Computed values

| Crystal | Symmetry | Case | measured | Theory | Remark | Result |
|---|---|---|---|---|---|---|
| YAgS2 | R-3m | - | - | RPBE | - | mean electron mass 1.08 m_e |
| NiCo2S4 | Fd-3m | +1.5% uniaxial strain along [001] | - | DFT (PBEsol) | - | density 5.175 g/cm³; mean distance to the nearest neighbour 2.164 Å; shortest distance from Co to its first shell of neighbours 2.218 Å; longest distance from Co to its first shell of neighbours 2.231 Å; mean transverse strain -0.441 % |
| Ag3Pt | Pm-3m | - | - | SevenNet-0 (machine-learned potential) | - | lowest optical phonon at the zone centre (negative if imaginary) 103.5 cm⁻¹ |
| CaTiO3 | Pm-3m | on the lattice of PbTiO3 | unstrained CaTiO3 (Pnma): electronic permittivity 6 (300 K); unstrained CaTiO3 (perovskite, Pnma): refractive index 2.34 (mean index); unstrained CaTiO3 (perovskite, orthorhombic, Pnma): size of the birefringence 0.002 (single crystal, at 589 nm) | DFT (r2SCAN) | - | lowest optical phonon at the zone centre (negative if imaginary) -185.9 cm⁻¹; mean electronic relative permittivity 5.691; long-wavelength refractive index (mean over directions) 2.385; birefringence (extraordinary less ordinary index) 0.000 |
| TiVCN | R3m | -1% axial strain in the [1-100] direction | - | DFT (PBEsol) | - | density of states within about 0.2 eV of the Fermi level 0.403 states/eV per atom; mean Fermi velocity 4.421 10⁵ m/s; energy relative to the unstrained cell 1.456 meV/atom; uniaxial stress, positive in tension -5.058 GPa |
| SnGe4C | C2 | - | - | DFT (PBEsol) | - | theoretical band gap 0.00 eV |
| Fe4N | Pm-3m | +1% uniaxial strain along [001], other dimensions held | unstrained Fe4N (γ' antiperovskite, Pm-3m): ordered moment 2.98 μB (for Fe, corner site Fe I) | DFT (PBEsol) | - | spin polarisation near the Fermi level -35.83 %; largest spin moment on one atom 2.945 μB; energy relative to the unstrained cell 1.188 meV/atom; uniaxial stress, positive in tension 2.653 GPa |
| Tl2TeCl6 | Fm-3m | +1% axial strain in the [001] direction | - | DFT (LDA) | - | mean electron mass 0.43 m_e |
| Ni21B6Pb2 | Fm-3m | - | - | DFT (PBE) | - | lattice constant a 10.64 Å |
| Au3TlS2 | C2/m | - | - | DFT (PBE) | - | density 8.752 g/cm³; mean distance to the nearest neighbour 2.481 Å; lattice constant a 18.19 Å; lattice constant b 4.498 Å; lattice constant c 8.340 Å; β of the conventional cell 107.1 ° |
| TaTiC2 | P4/mmm | at 10 GPa | - | DFT (PBEsol) | - | change in volume -3.006 % |
| NiAuSb2 | P-3m1 | - | - | PET-OMat-S (machine-learned potential) | - | volume 20.9 Å³/atom |
| wurtzite zinc sulfide | P63mc | - | ZnS (F-43m): highest zone-centre phonon 277 cm⁻¹ (Raman scattering at room temperature) | DFT (PBEsol) | without LO-TO splitting | top optical phonon 337 cm-1 |
| GaCuCoSb | Pmc21 | +2% biaxial strain parallel to (001) | - | PW91 | - | density of states within about 0.2 eV of the Fermi level 0.365 states/eV per atom |
| tungsten trisulfide | P6/mmm | external pressure of 6 GPa | - | DFT (PBEsol) | - | theoretical band gap 0.00 eV |
| molybdenum disulfide | - | isolated sheet, -1.6% equibiaxial in-plane strain | - | DFT (PBE) | without LO-TO splitting | top optical phonon 469 cm-1 |
| SnAl2CdSb4 | Cm | - | - | DFT (PBEsol) | - | volume 31.7 Å³/atom |
| ordered Ga0.5Al0.5Sb | R3m | -1.5% axial strain in the [11-20] direction | - | DFT (PBE) | doubtful | hole mass (harmonic mean over directions) 0.089 m_e |
| MoHfAg2O6 | R-3 | - | - | HSE06@PBE | - | theoretical band gap 2.74 eV |
| double perovskite barium zinc tungstate | - | +1.2% axial strain in the [110] direction | - | DFT (PBEsol) | - | theoretical band gap 2.91 eV |
| Co7Ti4Ge6 | Im-3m | external pressure of 4 GPa | - | DFT (PBEsol) | doubtful | density of states within about 0.4 eV of the Fermi level 0.603 states/eV per atom |
| La2TiNiO6 | P4/mmm | - | - | DFT (PBEsol) | - | density of states within about 0.2 eV of the Fermi level 0.182 states/eV per atom; spin polarisation near the Fermi level 5.61 % |
| Ga3AlB4N4P4 | P-6m2 | +3% biaxial strain parallel to (0001) | - | PBE+D3(BJ) | - | energy relative to the unstrained cell 43.49 meV/atom; mean in-plane stress, positive in tension 14.81 GPa |
| GeSi5 | Imm2 | external pressure of 2 GPa | - | Tersoff (force field) | - | volume 20.0 Å³/atom |